Computed values

Calculations on rhombohedral MgTl2As2 (R-3m) with PBE yield a DOS within ~0.2 eV of E_F of 0.336 states/eV per atom, a G_VRH of 10.17 GPa, a VRH Young's modulus of 27.65 GPa, a second-order elastic constant C11 of 52.59 GPa, a second-order elastic constant C12 of 21.76 GPa and a second-order elastic constant C13 of 21.13 GPa.
With PBEsol, we obtain for cubic CsRbSbTlCl6 (F-43m) a density ρ of 3.647 g cm⁻³, a mean NN distance of 2.920 Å, a cell parameter a of 11.13 Å and a mean distance between the antimony site and the 6 closest atoms of 2.626 Å.
Calculations on rhombohedral InAlS3 (R-3) with PET-OMAD-S (machine-learned potential) yield a volume per atom of 19 A^3/atom.
With PBEsol, we obtain for K4ZnP2 (R-3m) (+4.5% biaxial strain in the (0001) plane) (remark: without LO-TO splitting) a maximum zone-center phonon frequency (no LO-TO splitting) of 413 cm⁻¹. In the lab, unstrained K4ZnP2 (R-3m) shows a highest zone-centre phonon of 415 cm⁻¹ (powder, far-infrared absorption).
With GLLB-SC, we obtain for trigonal AlInGa2O6 (P-3m1) (+1% (0001) biaxial strain, out-of-plane dimension fixed) (remark: doubtful) a hole effective mass m_h* harmonically averaged over directions of 2.332 m₀.
With PBEsol, we obtain for monoclinic CoMoGe2 (P21) (+2% [010] uniaxial strain, lateral dimensions fixed) a DOS within ~0.2 eV of E_F of 0.880 states/eV per atom, an E_strained − E_unstrained of 4.696 meV per atom and a uniaxial stress (tension positive) of 5.798 GPa.
Calculations on monoclinic SiSe2 (C2) with MACE-MPA-0 (machine-learned potential) yield a volume per atom of 32 A^3/atom. Measurements on SiSe2 (Ibam) find a volume of 28.28 Å³/atom (diffraction).
With PET-OMat-S (machine-learned potential), we obtain for monoclinic La2PbSnS6 (P21/c) (-3.6% [100] uniaxial strain, lateral dimensions fixed) an E_strained − E_unstrained of 7.803 meV per atom and a uniaxial stress (tension positive) of -2.720 GPa.
Calculations on trigonal MgZnSe2 (P3m1) with PBE+D3(BJ) yield a hole effective mass m_h* harmonically averaged over directions of 0.345 m₀.
Calculations on orthorhombic Cs2Pb2ClBr5 (Fmm2) (-0.8% equibiaxial strain in (010)) with rev-vdW-DF2 yield a hole effective mass m_h* harmonically averaged over directions of 0.234 m₀.
Calculations on trigonal In2AlAs2Sb (P3m1) (6 GPa) with PBE yield a lowest optical phonon frequency at Γ (imaginary shown as negative) of 14.24 cm⁻¹.
Calculations on rhombohedral In2Ga3PSb4 (R3m) (-1% equibiaxial strain in (10-10)) with WC yield an E_strained − E_unstrained of 1.740 meV per atom and a direction-averaged in-plane stress σ_ip (positive for tension) of -0.957 GPa.
With SevenNet-0 (machine-learned potential), we obtain for SrRu2ZrO6 (Fm-3m) a volume per atom of 12 A^3/atom.
Calculations on CsLiCrO4 (F-43m) with AM05 yield a volume per atom of 20 A^3/atom.
With MS2, we obtain for sulvanite Cu3NbS4 (P-43m) a computed E_g^dir of 2.253 eV.
Calculations on tetragonal CoCuAl4 (P4/mmm) with MACE-MPA-0 (machine-learned potential) yield a volume per atom of 15 A^3/atom.